beta-GaS (P63/mmc), sheet, 4 layers by PBE0@PBE -> theoretical band gap 3.19 eV; vs experimental value: GaS (hexagonal layered, P63/mmc): optical gap = 3.02 eV (few layers, film, 2 layers, UV-visible absorption spectroscopy)
Ag4AlGa3O8 (R-3m) by WC -> theoretical band gap 0.81 eV
AgAlSSe (Cc), (010) surface, 4.1 Å film by HSE06 hybrid DFT -> theoretical band gap 3.55 eV
HfNbSe4 (P2/m), sheet, 1 layer by DFT-LDA -> theoretical band gap 0.00 eV
ordered Hf0.5Ti0.5S2 (#15) by r2SCAN+D3(BJ) -> theoretical band gap 0.64 eV
In2PAs (R3m), (11-20) surface, 6.4 Å film by DFT (PBE) -> theoretical band gap 0.64 eV
AlB2-type ScB2 (P6/mmm), (11-20) surface, 10.9 Å film by DFT-LDA -> theoretical band gap 0.00 eV; vs experimental value: bulk ScB2 (P6/mmm): band gap = 0 eV (a metal, no gap)
B4P3N (#215) by DFT-LDA -> theoretical band gap 0.56 eV
ordered Si1.5Ge0.5C (#9), (010) surface plane, 5.0 Å film by HSEsol -> theoretical band gap 0.00 eV
baddeleyite-type HfO2, (001) surface plane, 5.3 Å film by DFT (PBE) (remark: doubtful: a label or description may not fit the structure that was computed) -> theoretical band gap 4.31 eV; vs experimental value: bulk HfO2 (monoclinic, P21/c): band gap = 5.8 eV
Hf2GeSi3N8 (Cm) by DFT-LDA -> theoretical band gap 1.54 eV
In2SeS (P63mc), sheet, 3 layers by HSE06@PBE -> theoretical band gap 1.55 eV
ordered Hf0.5Zr0.5I4 (#3) by HSE06 hybrid DFT -> theoretical band gap 2.62 eV
ordered Mg0.25Zn0.75O (#160), (11-20) surface plane, 8.1 Å film by r2SCAN meta-GGA -> theoretical band gap 2.00 eV; vs experimental value: Mg0.25Zn0.75O (alloy, wurtzite, P63mc): band gap = 3.8 eV (film, 300 K, optical absorption)
zinc-blende HgSe (#216), (110) surface plane, 8.9 Å film by DFT (PBE) -> theoretical band gap 0.58 eV; vs experimental value: bulk HgSe (F-43m): band gap = 0.0 eV (zero-gap material)
VP2O7 (#4) by HSE03 -> theoretical band gap 2.47 eV
CoAl6 (#71) by r2SCAN meta-GGA -> theoretical band gap 0.00 eV
Ge2MoCrTe6 (#146), 2D sheet, 1 layer by DFT (PBE) (remark: doubtful: the gap is so narrow that the bands may be crossed or inverted) -> theoretical band gap 0.10 eV
HfSiO4 (Cmmm), (010) surface, 13.0 Å film by PBE0@PBE -> theoretical band gap 4.14 eV; vs experimental value: bulk HfSiO4 (amorphous): band gap = 6.0 eV
zinc-blende InAs (F-43m), (110) surface, 6.6 Å film by HSE06+D3(BJ) -> theoretical band gap 1.13 eV; vs experimental value: bulk InAs (F-43m): band gap = 0.35 eV (bulk)
RhCu (P-6m2) by DFT-LDA -> theoretical band gap 0.00 eV
ZrPtSi (#62), (001) surface plane, 11.3 Å film by rev-vdW-DF2 -> theoretical band gap 0.00 eV
NbO2 (#194), 2D sheet, 4 layers by LDA (VWN) -> theoretical band gap 0.00 eV; vs experimental value: bulk NbO2 (I41/a): band gap = 0.88 eV
AuCuGe2 (#164), (10-10) surface plane, 3.4 Å film by DFT (PBE) -> theoretical band gap 0.00 eV